When MgAlGe (P4/nmm) is calculated with r2SCAN, the atomic volume is 18.5 Å³ per atom. When BeGa2O4 (P-3m1, #164) is calculated with r2SCAN, the atomic volume is 9.1 Å³ per atom. We ran r2SCAN on Ba3Ge4Ta6O26 (P-62m, #189) and found that its atomic volume is 14.5 Å³ per atom. We ran r2SCAN on 3R β-CuSCN (R3m) and found that its atomic volume is 17.0 Å³ per atom. In experiments on CuSCN (Pbca), the volume is 16.53 Å³/atom (diffraction). We ran r2SCAN+rVV10 on K2PdSe2 (Immm, #71) and found that its atomic volume is 26.5 Å³ per atom. We ran r2SCAN on KBCH6 (R3m, #160) and found that its atomic volume is 11.8 Å³ per atom. When Ba2PtBi (Fm-3m) is calculated with r2SCAN, the atomic volume is 34.2 Å³ per atom. When Pb3TiO6 (Cm, #8) is calculated with r2SCAN, the atomic volume is 15.0 Å³ per atom. We ran r2SCAN on Zr8Ti2Sb7 (P-31m, #162) and found that its atomic volume is 21.7 Å³ per atom. When strontium metatantalate (SrTa2O6) (P-31m, #162) is calculated with r2SCAN+rVV10, the atomic volume is 14.2 Å³ per atom. Measurements on SrTa2O6 (Pnma) find a volume of 13.12 Å³/atom (diffraction). We ran r2SCAN on V2Re2FeSi (Cmmm, #65) and found that its atomic volume is 12.9 Å³ per atom. We ran r2SCAN on tantalum dioxide fluoride (TaO2F) (P3_121, #152) and found that its atomic volume is 15.0 Å³ per atom.